[r²SCAN] CsBrF6 (space group R-3m): volume per atom = 18.3 Å³ per atom [lab value: CsBrF6 (R-3): volume 17.48 Å³/atom (diffraction)]
[r²SCAN] In3AlNSb3 (space group P3m1): volume per atom = 28.5 Å³ per atom
[vdW-DF2] Sr4CrFeO6 (space group C2/m) (remark: doubtful): volume per atom = 15.6 Å³ per atom
[r²SCAN] BaAlO3 (space group Pm-3m): volume per atom = 11.9 Å³ per atom
[PBEsol] CrNiF6 (space group R-3), -3% biaxial strain in the (0001) plane: volume per atom = 10.9 Å³ per atom
[HSE06+D3] C2H4N2Te2 (space group P21/c): volume per atom = 16.5 Å³ per atom
[r²SCAN] Chevrel-phase Mo3S4, -0.75% uniaxial strain along [1-100]: volume per atom = 19.2 Å³ per atom [lab value: unstrained Mo3S4 (R-3): volume 18.99 Å³/atom (diffraction)]
[PBEsol] tetragonal YSi2, +3.6% biaxial strain in the (001) plane: volume per atom = 19.0 Å³ per atom [lab value: unstrained YSi2 (P6/mmm): volume 17.53 Å³/atom (diffraction)]
[PBEsol] In3Al2Sb4As (space group Imm2): volume per atom = 31.0 Å³ per atom
[r²SCAN] Ba2ScBiO6 (space group P4/mmm), P4/mmm order with 67% unlike pairs: volume per atom = 14.9 Å³ per atom
[PBEsol] tetragonal SrCuO2, at 2 GPa: volume per atom = 12.7 Å³ per atom
[WC] MgHg2WN4 (space group I-42m): volume per atom = 14.9 Å³ per atom
[HSE06] YC (space group P63/mmc): volume per atom = 16.6 Å³ per atom
[LDA] Rb2MgCl2Br2 (space group I4/mmm): volume per atom = 28.5 Å³ per atom
[PBEsol] Ni3In2Bi (space group P6/mmm), P6/mmm order with 33% unlike pairs: volume per atom = 17.7 Å³ per atom
[PBEsol] ScVSb (space group I4/mmm): volume per atom = 18.9 Å³ per atom